First-principles data

[GGA-PBEsol] anti-rutile dititanium nitride, +2.4% axial strain in the [110] direction: volume = 12.2 Å³ per atom; vs experimental value: unstrained Ti2N (P42/mnm): volume = 12.37 Å³/atom (diffraction)
[GGA-PBEsol] ordered Ga0.5In0.5P in P3m1, no. 156: D_calc = 4.510 g/cm³, average nearest-neighbor distance = 2.406 Å, length of lattice vector a = 3.986 Å, lattice parameter c = 6.595 Å, mean In-site bond distance (CN = 4) = 2.506 Å